When TiZrC (R-3m) is calculated with r2SCAN meta-GGA, the E<sub>f</sub> is -0.72 eV/atom.

When ZrTa<sub>3</sub>Ge<sub>4</sub>Te<sub>4</sub> (I4mm, #107) is calculated with SOGGA11 (remark: doubtful: it includes the strain energy of another functional's geometry), the E<sub>f</sub> is -0.51 eV/atom.

When Al4BSb5 (R3m) is calculated with DFT (PBEsol), the E<sub>f</sub> is 0.09 eV/atom.

We ran HSE06 hybrid DFT on CaTiPt2Al (I-4m2) and found that its E<sub>f</sub> is -1.00 eV/atom.

When ordered Na<sub>0.5</sub>Li<sub>0.5</sub>InSe<sub>2</sub> (I-4, #82) is calculated with DFT (PBEsol), the E<sub>f</sub> is -0.79 eV/atom.

When ordered BaZn<sub>0.5</sub>Cd<sub>1.5</sub>Ge<sub>2</sub> (C222, #21) is calculated with DFT-LDA (remark: doubtful: it includes the strain energy of another functional's geometry), the E<sub>f</sub> is -0.42 eV/atom.

We ran DFT (PBEsol) on IrRh<sub>2</sub>Ga<sub>3</sub> (P4/mmm, #123) and found that its E<sub>f</sub> is -0.61 eV/atom.

When NaCa2BiO (P4/mmm) is calculated with DFT (PBEsol), the E<sub>f</sub> is -1.61 eV/atom.

We ran rev-vdW-DF2 on ordered YSi<sub>0.25</sub>Ge<sub>0.75</sub> (Cm, #8) (remark: doubtful: it includes the strain energy of another functional's geometry) and found that its E<sub>f</sub> is -0.93 eV/atom.

We ran BEEF-vdW on Al<sub>3</sub>BP<sub>3</sub>N (Pmm2, #25) and found that its E<sub>f</sub> is -0.41 eV/atom.

We ran HSE06+D3(BJ) on ordered W<sub>0.5</sub>Mo<sub>0.5</sub>S<sub>0.5</sub>Se<sub>1.5</sub> (P3m1, #156) and found that its E<sub>f</sub> is -0.77 eV/atom.

We ran PET-OMat-S (machine-learned potential) on Ca<sub>2</sub>MgBiAs (Cmc2<sub>1</sub>, #36) and found that its E<sub>f</sub> is -0.86 eV/atom.

When CdHfO<sub>3</sub> (cadmium hafnate) (Cmcm, #63) is calculated with HSE06 hybrid DFT, the E<sub>f</sub> is -2.48 eV/atom.

When ordered Mg<sub>0.25</sub>Zn<sub>0.75</sub>Se (P-43m, #215) is calculated with rVV10 (remark: doubtful: it includes the strain energy of another functional's geometry), the E<sub>f</sub> is -0.81 eV/atom.

We ran DFT (PBEsol) on BeCuP (F-43m, #216) and found that its E<sub>f</sub> is -0.15 eV/atom.

When Au<sub>2</sub>ZnSiS<sub>4</sub> (I-42m, #121) is calculated with vdW-DF2, the E<sub>f</sub> is -0.42 eV/atom.

We ran r2SCAN+SOC on SnPbGe<sub>3</sub>Si<sub>3</sub> (Pm, #6) and found that its E<sub>f</sub> is 0.16 eV/atom.

We ran DFT-LDA on NbV<sub>3</sub>Ni<sub>4</sub> (I4mm, #107) (remark: doubtful: it includes the strain energy of another functional's geometry) and found that its E<sub>f</sub> is -0.13 eV/atom.

When Ru<sub>2</sub>PdSi<sub>2</sub> (P4/mbm, #127) is calculated with DFT (PBEsol), the E<sub>f</sub> is -0.55 eV/atom.

We ran HSE06 hybrid DFT on HfRhCuSi2 (I-4m2) and found that its E<sub>f</sub> is -0.77 eV/atom.

When Pb<sub>3</sub>Ga<sub>3</sub>Ge<sub>2</sub>SbO<sub>14</sub> (P321, #150) is calculated with rVV10 (remark: doubtful: it includes the strain energy of another functional's geometry), the E<sub>f</sub> is -1.72 eV/atom.

When ordered HgIn<sub>0.5</sub>Al<sub>0.5</sub>Br<sub>2</sub> (Cm, #8) is calculated with DFT (PBEsol), the E<sub>f</sub> is -0.78 eV/atom.

We ran mBEEF on RbLi2SbBr6 (R-3) and found that its E<sub>f</sub> is -1.43 eV/atom.

When TiRh<sub>4</sub>Zn<sub>2</sub>Ge (P4/mmm, #123) is calculated with PET-OMat-S (machine-learned potential), the E<sub>f</sub> is -0.65 eV/atom.

We ran PET-MAD-S 1.6+D3(BJ) (machine-learned potential) on LiBa2CuAs2 (P-6m2) and found that its E<sub>f</sub> is -1.05 eV/atom.

We ran r2SCAN meta-GGA on TiTaInC (P-6m2) and found that its E<sub>f</sub> is -0.70 eV/atom.

When MgLa2GaN (P4/mmm) is calculated with r2SCAN meta-GGA, the E<sub>f</sub> is -0.88 eV/atom.

We ran r2SCAN meta-GGA on TiCrC2 (R3m) and found that its E<sub>f</sub> is -0.43 eV/atom.

We ran N12 on Zr4B2TeSe (P-6m2) and found that its E<sub>f</sub> is -1.05 eV/atom.

When anticotunnite disodium sulfide is calculated with DFT (PBEsol), the E<sub>f</sub> is -1.05 eV/atom. Experimentally, Na2S (Fm-3m) has a formation enthalpy of -365 kJ/mol (298 K, thermochemical tables).

We ran N12 on BaB2ZrS3O3 (P1) (remark: doubtful: it includes the strain energy of another functional's geometry) and found that its E<sub>f</sub> is -1.99 eV/atom.

When TiCr2 (Fd-3m) is calculated with MACE-MPA-0 (machine-learned potential), the E<sub>f</sub> is -0.11 eV/atom.